DFT results

SrNa2GeI6 (R3, #146), on the lattice of Na2SrSnI6 / HSE06 hybrid DFT / calculated direct band gap: 3.808 eV
CuAgIn2Se2Te2 (P1) / r2SCAN meta-GGA / calculated direct band gap: 0.272 eV
GeBi2Te4 (R-3m), -0.5% uniaxial strain along [0001] / DFT-LDA / calculated direct band gap: 0.562 eV; vs expt.: unstrained GeBi2Te4 (trigonal, R-3m): band gap = 0.19 eV
InCuSrSe3 (P2_1/m, #11) / r²SCAN+D3(BJ) / calculated direct band gap: 0.622 eV
hexagonal zinc telluride (P6_3mc, #186), +1.5% uniaxial strain along [0001] / MN15-L / calculated direct band gap: 1.841 eV; vs expt.: ZnTe (P63mc): band gap = 2.3 eV (nanostructure, micro-photoluminescence of single nanowires at room temperature)
BSe (R-3m), at 1.5 GPa / N12 / calculated direct band gap: 2.853 eV
ordered Cs0.5K0.5H (R3m, #160), on the lattice of RbKH2 / DD-r²SCANH / calculated direct band gap: 5.204 eV
SiS2 (P42/nmc) / r²SCAN+rVV10 / calculated direct band gap: 2.308 eV
zincblende gallium(III) nitride, -1.5% uniaxial strain along [111] / DD-PBE0 / calculated direct band gap: 3.010 eV; vs expt.: unstrained GaN (F-43m): band gap = 3.28 eV
ordered Rb0.5Na0.5LiS (P4mm, #99) / DFT (PBEsol) / calculated direct band gap: 2.395 eV
RhNaS2 (P-3m1, #164), -1% uniaxial strain along [11-20] / PBE0 / calculated direct band gap: 3.003 eV
mercuric cyanamide (R-3m, #166) / HSE06 hybrid DFT / calculated direct band gap: 2.204 eV
ordered CuBS1.5Se0.5 (C2, #5), +2% biaxial strain in the (001) plane, other dimensions held / DFT (PBEsol) / calculated direct band gap: 1.502 eV
antifluorite lithia, +2.25% shear strain between [001] and [110] / optB88-vdW / calculated direct band gap: 5.368 eV
B5N2P2As (I-4m2, #119), -3% uniaxial strain along [001], other dimensions held / HSE06 hybrid DFT / calculated direct band gap: 0.909 eV / E(ε) − E(0): 12.80 meV atom⁻¹ / axial stress under uniaxial loading (tensile positive): -14.35 GPa
AuKRbAs (Ama2, #40), at 3 GPa / HSE06 hybrid DFT / calculated direct band gap: 1.611 eV
ordered ZnS0.25Se0.75 (P3m1, #156) / evGW@r²SCAN / calculated direct band gap: 3.090 eV
IrSrLiH6 (F-43m, #216) / HSE06 hybrid DFT / calculated direct band gap: 4.780 eV
GeSi3 (P2/m), -0.5% biaxial strain in the (010) plane / GFN1-xTB (tight binding) (remark: doubtful: the gap is so narrow that the bands may be crossed or inverted) / calculated direct band gap: 0.428 eV
Zn2CdO3 (P6_3mc, #186), on the lattice of MgZn2O3 / DD-r²SCANH / calculated direct band gap: 2.106 eV
ZnBe3S2Se2 (R3m, #160) / HSE06 hybrid DFT / calculated direct band gap: 3.842 eV
silver hexafluorotitanate (P-31m, #162) / r2SCAN meta-GGA / calculated direct band gap: 3.033 eV
AlNaSe2 (I4/mcm, #140) / r2SCAN meta-GGA / calculated direct band gap: 3.305 eV
BaAl2O4 (P6322), +1.8% shear strain between [1-100] and [0001] / HLE17 / calculated direct band gap: 5.710 eV; vs expt.: BaAl2O4 (P63): optical gap = 6.5 eV (roughly, at 10 K, by ultraviolet excitation spectroscopy, on a powder)